Computed values

We ran GGA-PBEsol on baddeleyite (ZrO₂) (under 5 GPa pressure) (remark: without LO-TO splitting) and found that its highest-frequency Γ mode without LO–TO splitting is 743 cm-1. As measured, ZrO2 (monoclinic, P21/c) at ambient pressure has a highest zone-centre phonon of 753 cm⁻¹ (powder, Raman spectroscopy).
We ran rVV10 on S1 Se5 Sn1 Ti2 in P3m1 and found that its softest optical mode frequency at q = 0 (negative if unstable) is 18.30 cm-1.
We ran optPBE-vdW on Mn1 Rh2 Sc1 in P4/mmm and found that its density of states within about 0.4 eV of the Fermi energy is 0.525 states/eV per atom, its near-EF spin polarization is 40.41 % and its maximum local spin moment is 3.667 μB.
We ran PET-MAD-S 1.6 (machine-learned potential) on ordered Ta₀.₅Nb₀.₅Bi in Pmm2 (biaxially strained by +2% in the (010) plane, cell otherwise fixed) (remark: without LO-TO splitting) and found that its highest-frequency Γ mode without LO–TO splitting is 212 cm-1.
When Nb2 Ta1 W3 in P4/mmm is calculated with GGA-PBEsol, the V/N is 16.5 Å^3/atom.
When LaAg3Si in I4mm is calculated with BEEF-vdW, the heat of formation is -0.24 eV atom⁻¹.
When w-BAs is calculated with HSE, the calculated band-gap energy is 1.82 eV. When BAs (cubic (zinc blende), F-43m) is measured, the band gap is 1.82 eV (single crystal, 300 K, UV-visible absorption).
We ran WC on MgNb2Ir3 in P4/mmm and found that its calculated band-gap energy is 0.00 eV.
When Cl1 F2 K3 in P-3m1 is calculated with HSE, the calculated band-gap energy is 6.18 eV.
When ordered Hf₀.₂Zr₀.₈Se₂ in P-3m1 is calculated with HSE, the calculated Eg (direct) is 1.814 eV.
When BeCu2 in I4/mmm (on the lattice of BeAu2) is calculated with r²SCAN, the density of states within about 0.2 eV of the Fermi energy is 0.319 states/eV per atom, the average band velocity magnitude at EF is 9.057 10⁵ m/s, the isotropically averaged Drude plasma energy is 7.605 eV, the in-plane Drude plasma frequency is 7.622 eV, the unscreened plasma frequency along c is 7.570 eV and the (ρλ)_avg over directions is 8.657 10⁻¹⁶ Ω m².
When stannite Cu₂CdGeTe₄ (constrained to the Cu₂ZnGeTe₄ lattice) is calculated with MS2 (remark: doubtful: the gap is so narrow that the bands may be crossed or inverted), the calculated band-gap energy is 0.10 eV.